Simulation summary

Within PBEsol, AlLiCs2Cl6 (Fm-3m, No. 225) (at 1 gigapascals) is found to have a lowest optical phonon at the zone centre (negative if imaginary) of 62.40 cm⁻¹, a mean electronic relative permittivity of 3.210, a long-wavelength refractive index (mean over directions) of 1.792 and a birefringence (extraordinary less ordinary index) of 0.000.
Within r2SCAN+rVV10+SOC, PbHgSe2 (P-4m2, No. 115) is found to have a volume of 33.6 Å³/atom.
Ba4P2FBr (P2/m) was studied in LDA, where its calculated band gap equals 0.89 eV.
Sn3Ni4Cu2Sb3 (R32, No. 155) was studied in r2SCAN, where its energy of formation equals -0.17 eV/atom.
Within AM05, CuCo2Nb (Fm-3m, No. 225) (+1.5% (001) biaxial strain) is found to have a volume of 12.1 Å³/atom.
BaSb2O6 (barium antimonate) (P4/mmm, No. 123) (-1% (001) biaxial strain) was studied in HSE06, where its lowest optical phonon at the zone centre (negative if imaginary) equals 125.4 cm⁻¹.
Within TPSS, IrSrGe3 (Fmm2, No. 42) is found to have a density of states within about 0.4 eV of the Fermi level of 0.364 states/eV per atom.
Fr2NbSeBr5 (I4mm) was studied in PBEsol+SOC (remark: doubtful: it includes the strain energy of another functional's geometry), where its energy of formation equals -1.37 eV/atom.
Cd4SnGeO8 (C2/m) (+1.5% biaxial strain in the (010) plane) was studied in r2SCAN, where its lowest optical phonon at the zone centre (negative if imaginary) equals 57.58 cm⁻¹.
Al2MgF8 (C2/m, No. 12) was studied in r2SCAN+D3(BJ) (remark: doubtful), where its volume equals 14.1 Å³/atom.
Within r2SCAN, Ti3Al (I4/mmm) is found to have a volume of 16.6 Å³/atom. When Ti3Al (P63/mmc) is measured, the volume is 16.72 Å³/atom (300 K, diffraction).
LuScAu2O6 (P2/m) (+4.5% biaxial strain in the (100) plane) was studied in r2SCAN (remark: without LO-TO splitting), where its top optical phonon equals 743 cm-1.
Within PET-OMat-S (machine-learned potential), NaAg3TiS4 (P-43m) is found to have a lowest optical phonon at the zone centre (negative if imaginary) of 39.61 cm⁻¹, a mean lattice thermal conductivity at 300 K of 1.903 W/(m K) and a mean lattice thermal conductivity at 300 K with a single isotope of each element of 1.915 W/(m K).
Within PBEsol, AgCNS (Pnnm, No. 58) (-1.5% (001) biaxial strain) is found to have an energy relative to the unstrained cell of 0.769 meV/atom and a mean in-plane stress, positive in tension of -0.422 GPa.
Al2GaN3 (Imm2, No. 44) (at 6 gigapascals) was studied in HSE06, where its calculated band gap equals 4.56 eV. In the lab, Al2GaN3 (alloy, P63mc) shows a band gap of 4.87 eV (film, optical transmittance and reflectance).
Within r2SCAN+rVV10, NbTaCd4N6 (C2, No. 5) (remark: doubtful) is found to have a hole mass (harmonic mean over directions) of 0.739 m_e.
Within HSE06, InPO4 (indium(III) phosphate) (I4_1/amd, No. 141) is found to have a lowest optical phonon at the zone centre (negative if imaginary) of 119.7 cm⁻¹.
Hg3MgSeTe3 (R3m, No. 160) (+1.6% (0001) biaxial strain) was studied in SOGGA, where its energy relative to the unstrained cell equals 3.626 meV/atom and its mean in-plane stress, positive in tension equals 1.123 GPa.
In2B2AsP3 (P3m1, No. 156) was studied in r2SCAN (remark: without LO-TO splitting), where its top optical phonon equals 832 cm-1.
NbTaWMo (Cmm2) was studied in r2SCAN, where its density equals 13.75 g/cm³, its mean distance to the nearest neighbour equals 2.760 Å, its lattice constant a equals 3.217 Å, its lattice constant b equals 4.614 Å, its lattice constant c equals 9.011 Å and its mean distance from the Nb site to its 14 nearest neighbours equals 2.978 Å. In experiments on NbTaWMo (bcc, Im-3m), the density is 13.7 g/cm³.
Within r2SCAN, Ag3AuHf2 (P4mm, No. 99) is found to have a volume of 18.4 Å³/atom.
full-Heusler GaMnCo2 (under uniaxial strain of +3% in the [111] direction) was studied in LAK, where its density of states within about 0.2 eV of the Fermi level equals 0.934 states/eV per atom, its mean Fermi velocity equals 2.801 10⁵ m/s, its spin polarisation near the Fermi level equals -52.73 % and its largest spin moment on one atom equals 3.200 μB. As measured, unstrained GaMnCo2 (L21, Fm-3m) has an ordered moment of 3 μB (for Mn).
Ni2AgCuIn2 (P3m1) (-3% biaxial strain in the (11-20) plane) was studied in HSE06 (remark: doubtful), where its energy relative to the unstrained cell equals 16.89 meV/atom.
Within r2SCAN, Na2RbCsS2 (P4mm, No. 99) is found to have a hole mass (harmonic mean over directions) of 1.375 m_e.